Computed values

With r2SCAN, we obtain for TaPa$_{15}$N$_{16}$ (Im$\bar{3}$m) (no spin) an average volume per atom of 14.8 Å³ per atom. Calculations on PdAgF$_4$ (C2/m) with r2SCAN yield an average volume per atom of 14.8 Å³ per atom. With r2SCAN, we obtain for Ga$_4$Pt$_4$Tb$_3$ (Immm) an average volume per atom of 18.9 Å³ per atom. With r2SCAN, we obtain for gamma-diindium triselenide an average volume per atom of 30.0 Å³ per atom. Experimentally, In2Se3 (P61) has a volume of 28.22 Å³/atom (diffraction). Calculations on Co$_5$FeMn$_6$ (Immm) with r2SCAN yield an average volume per atom of 11.8 Å³ per atom. Calculations on PrAgAsP (Pnma) with r2SCAN+rVV10 yield an average volume per atom of 21.1 Å³ per atom. With r2SCAN, we obtain for Mo$_5$Ta$_4$Hf (R$\bar{3}$m) an average volume per atom of 16.9 Å³ per atom. With r2SCAN+D4, we obtain for GaBi$_7$Ge$_8$Te$_{20}$ (P3m1) an average volume per atom of 31.4 Å³ per atom. Calculations on Bi$_2$Sr$_2$S$_5$ (Pnma) with HSE06+D3 yield an average volume per atom of 24.7 Å³ per atom. With r2SCAN+rVV10, we obtain for C2H4O2N2 (P21/c) an average volume per atom of 8.7 Å³ per atom. In experiments on it, the volume is 9.66 Å³/atom (293 K, diffraction). Calculations on Al$_3$CuP$_2$Se$_2$ (P$\bar{4}$m2) with r2SCAN yield an average volume per atom of 21.0 Å³ per atom. Calculations on tetragonal mercury oxide with HSE06 yield an average volume per atom of 14.2 Å³ per atom. Measurements on HgO (Imm2) find a volume of 16.13 Å³/atom (diffraction). Calculations on Co$_2$FeO$_4$ (iron cobaltite) (Imma) with r2SCAN+U yield an average volume per atom of 10.1 Å³ per atom. Calculations on Nb$_2$B$_5$ (C2/c) with r2SCAN yield an average volume per atom of 8.9 Å³ per atom. Calculations on FeSbTe (P2$_1$/c) with r2SCAN+rVV10 yield an average volume per atom of 20.1 Å³ per atom. Calculations on Mn$_2$NaO$_4$ (P$\bar{1}$) with r2SCAN+U yield an average volume per atom of 11.7 Å³ per atom. With r2SCAN+rVV10, we obtain for Bi$_3$O$_2$Se$_3$ (I4/mmm) an average volume per atom of 22.6 Å³ per atom. Calculations on NiAs-type barium monoxide with r2SCAN yield an average volume per atom of 20.6 Å³ per atom. Calculations on Pd$_4$Te$_3$Cl$_4$ (P$\bar{1}$) with HSE06+D3 yield an average volume per atom of 23.4 Å³ per atom. With r2SCAN, we obtain for CuGd$_2$RbSe$_4$ (Cmcm) an average volume per atom of 26.9 Å³ per atom. In experiments on it, the volume is 26.63 Å³/atom (diffraction). Calculations on Sn$_3$Hg$_2$Se$_8$ (C2/m) with r2SCAN+rVV10 yield an average volume per atom of 26.4 Å³ per atom. With r2SCAN, we obtain for CaHg3 (P63/mmc) an average volume per atom of 24.6 Å³ per atom. Calculations on Zr$_7$RhGe$_8$O$_{32}$ (I$\bar{4}$) with r2SCAN yield an average volume per atom of 10.4 Å³ per atom. With r2SCAN+rVV10, we obtain for TiO(SO$_4$) (titanium(IV) oxysulfate) (Pnma) an average volume per atom of 13.6 Å³ per atom. As measured, it has a volume of 12.95 Å³/atom (298 K, diffraction). Calculations on NbTa$_7$Zn$_{16}$N$_{24}$ (Pm) with r2SCANh yield an average volume per atom of 12.6 Å³ per atom. Calculations on GaPt (P6$_3$/mmc) with PBEsol yield an average volume per atom of 16.7 Å³ per atom. Calculations on MnHf$_{24}$Si$_{15}$ (Imm2) with PBEsol yield an average volume per atom of 17.6 Å³ per atom. With r2SCAN, we obtain for MoZr$_4$C$_5$ (R$\bar{3}$m) an average volume per atom of 12.4 Å³ per atom. With r2SCAN, we obtain for Y$_3$GeN (Cmcm) an average volume per atom of 21.1 Å³ per atom. With PBEsol, we obtain for Sc$_4$As$_3$Te (Cmmm) an average volume per atom of 20.9 Å³ per atom. Calculations on CrVO4-type indium(III) phosphate with HSE06 yield an average volume per atom of 12.3 Å³ per atom. Experimentally, InPO4 (Cmcm) has a volume of 11.75 Å³/atom (diffraction). Calculations on Ca8Pt7SnF48 (R-3) with r2SCAN0 yield an average volume per atom of 15.1 Å³ per atom.